formula & symmetry & system & theory & remark & result & experimental value \\
\hline
Sn₂ZrHfO₆ & R3m & - & DFT-r2SCAN & - & calculated energy gap 3.19 eV & - \\
zinc-blende GaAs & F-43m & -1% biaxial strain in the (001) plane & bond-order (force field) & - & ΔE vs. the undeformed cell 1.768 meV atom⁻¹; avg. in-plane stress (+ = tension) -1.256 GPa & - \\
NbS₂Cl₂ & - & sheet, at the lattice parameters of NbS₂Br₂ & rSCAN & - & E_vac − E_CBM 4.22 eV & - \\
Sn₄S₅Te₂Se & - & sheet & DFT (LDA) & - & calculated energy gap 0.00 eV & - \\
LaPd3N2I2 & Cc & - & BLYP & - & formation energy -0.32 eV per atom & - \\
ZnO & - & - & HSE06@PBE & - & calculated energy gap 2.57 eV & band gap 3.35 eV (hexagonal) \\
InGa₃Te₄ & P3m1 & - & DFT (LDA) & doubtful: the gap is so narrow that the bands may be inverted & hole eff. mass (directional harmonic avg.) 0.109 m₀ & - \\
HfTaNb₂Si₄ & Pmmm & - & WC & - & density of states N(E) averaged over approximately E_F ± 0.2 eV 0.452 states/eV per atom & - \\
In2BP2As & P3m1 & - & MACE-MPA-0 (machine-learned potential) & - & mean atomic volume 22.5 Å³ per atom & - \\
GaAl₂N₂Sb & P2₁ & - & PET-OMat-S (machine-learned potential) & - & Hill-averaged shear modulus G_H 59.86 GPa; Young's modulus (Voigt–Reuss–Hill average) 152.6 GPa & - \\
GeBi3SbS7 & P3m1 & -1% biaxial strain in the (0001) plane & DFT-r2SCAN & - & calculated energy gap 0.76 eV & - \\
BeZn₂S₂Se & Imm2 & - & DFT-PBEsol & - & formation energy -0.83 eV per atom & - \\
In₂AlN₃ & P3m1 & biaxially strained by +1% in the (0001) plane & DFT-PBE & - & CBM effective mass 0.07 m₀ & - \\
cubic ScN & - & biaxially strained by +1% in the (001) plane & DFT-PBE & - & ΔE vs. the undeformed cell 2.817 meV atom⁻¹; avg. in-plane stress (+ = tension) 4.045 GPa & - \\
Cd₃Mg₃S₅Se & Cm & - & DFT-PBEsol & - & formation energy -0.99 eV per atom & - \\
RuCo₂Si₆ & P3̄m1 & - & DFT-PBEsol & - & density of states N(E) averaged over approximately E_F ± 0.2 eV 0.351 states/eV per atom; Hill-averaged shear modulus G_H 58.59 GPa; Young's modulus (Voigt–Reuss–Hill average) 159.4 GPa; C11 262.0 GPa; C12 155.0 GPa; C13 146.1 GPa & - \\
Ta₂NbN₃ & Cm & biaxially strained by +2% in the (001) plane & DFT-PBE & doubtful & density of states N(E) averaged over approximately E_F ± 0.2 eV 0.049 states/eV per atom & - \\
TaMoS₂Se₂ & P6̄m2 & biaxially strained by +2.4% in the (0001) plane & PBE+D3(BJ) & - & density of states N(E) averaged over approximately E_F ± 0.2 eV 0.454 states/eV per atom; ΔE vs. the undeformed cell 15.99 meV atom⁻¹; avg. in-plane stress (+ = tension) 5.309 GPa & - \\
BaCd₂P₂ & P3̄m1 & biaxially strained by -0.8% in the (0001) plane & DFT-PBE & - & strain along the (0001) plane normal 0.512 % & - \\
PtPdGe & I4̄m2 & at the lattice parameters of PtNiGe & DFT-PBEsol & - & ρλ perpendicular to the c-axis 16.51 10⁻¹⁶ Ω m²; c-axis resistivity scaling figure of merit (ρ_0λ) 6.086 10⁻¹⁶ Ω m² & - \\
NbCrCN & P3m1 & biaxially strained by +1% in the (112̄0) plane & DFT-PBE & - & strain along the (112̄0) plane normal -0.651 % & - \\
Hf₂SSe₃ & - & sheet & DFT-PBE & - & calculated energy gap 0.66 eV & - \\
AuInSn₂ & P4mm & biaxially strained by +1% in the (001) plane & DFT-PBEsol & - & mean atomic volume 23.3 Å³ per atom & - \\
NiAs-type MoN & P63/mmc & +1.5% uniaxial strain along [0001] & DFT (LDA) & - & mean atomic volume 9.8 Å³ per atom & unstrained MoN (P63mc): volume 10.01 Å³/atom (diffraction) \\
AgSn & P3m1 & - & DFT-r2SCAN & - & formation energy 0.19 eV per atom & - \\
T2-MgAl₂C₂ & - & biaxially strained by +1.2% in the (0001) plane & MACE-MPA-0+D3(BJ) (machine-learned potential) & - & mean atomic volume 11.5 Å³ per atom & unstrained MgAl2C2 (P-3m1): volume 11.49 Å³/atom (298 K, diffraction) \\
Y₂Sc₃Ga₂N₇ & Imm2 & - & DFT-PBE & - & crystal density 5.410 g/cm3; average distance from each atom to its closest neighbor 2.222 angstrom; cell parameter a 3.220 angstrom; b-axis lattice constant 4.697 angstrom; unit-cell parameter c 22.33 angstrom; average Ga-site bond length (6 nearest neighbors) 2.250 angstrom & - \\
Zr₂S₂TeSe & P3m1 & - & PBE+D3(BJ) & - & mean atomic volume 24.1 Å³ per atom & - \\
Ge & Ia-3 & - & DFT-r2SCAN & - & density of states N(E) averaged over approximately E_F ± 0.2 eV 0.126 states/eV per atom; E − E(diamond structure) 165.7 meV atom⁻¹ & - \\
Fe₃Co₂Mn & P3̄m1 & biaxially strained by +1.5% in the (0001) plane & LAK & - & magnetic moment per atom 2.50 μ_B/atom & - \\
BaHfZn2 & P4/mmm & +2% uniaxial strain along [110] & SevenNet-l3i5 (machine-learned potential) & doubtful: it relaxed to a cell whose proportions differ from the given one's by over 8% & lowest zone-centre optic mode frequency (negative when imaginary) 58.67 cm-1 & - \\
In₃Se₂S & Cm & biaxially strained by +1% in the (100) plane & DFT (LDA) & - & mean atomic volume 27.5 Å³ per atom & - \\